Computed values

SevenNet-l3i5+D3(BJ) (machine-learned potential) gives tetragonal RbLiMgF<sub>4</sub> (P4/mmm) (at 2 GPa) an average volume per atom of 14.5 Å³ per atom. revPBE predicts that monoclinic In<sub>4</sub>GaAlN<sub>6</sub> (Cm) has an average volume per atom of 14.8 Å³ per atom. PET-OMat-S (machine-learned potential) gives trigonal NiAgCu<sub>2</sub> (P-3m1) an average volume per atom of 13.1 Å³ per atom. GFN1-xTB (tight binding) gives trigonal tungsten disulphide (P-3m1) an average volume per atom of 16.3 Å³ per atom. When WS2 (R3m) is measured, the volume is 17.74 Å³/atom (diffraction). DFT (PBEsol) gives hexagonal Ba<sub>2</sub>Hf<sub>2</sub>P<sub>3</sub>F<sub>3</sub> (P-6m2) an average volume per atom of 21.9 Å³ per atom. DFT (PBEsol) gives rhombohedral HfV<sub>2</sub>TiSi<sub>4</sub> (R3m) an average volume per atom of 14.7 Å³ per atom. DFT (r2SCAN) predicts that tetragonal ordered CoGe<sub>0.4</sub>Si<sub>0.6</sub> (P4/mmm) (remark: doubtful) has an average volume per atom of 11.2 Å³ per atom. PET-OMAD-S (machine-learned potential) predicts that orthorhombic Ga<sub>3</sub>PAs<sub>2</sub> (Imm2) (-2.25% uniaxial strain along [001]) has an average volume per atom of 21.6 Å³ per atom.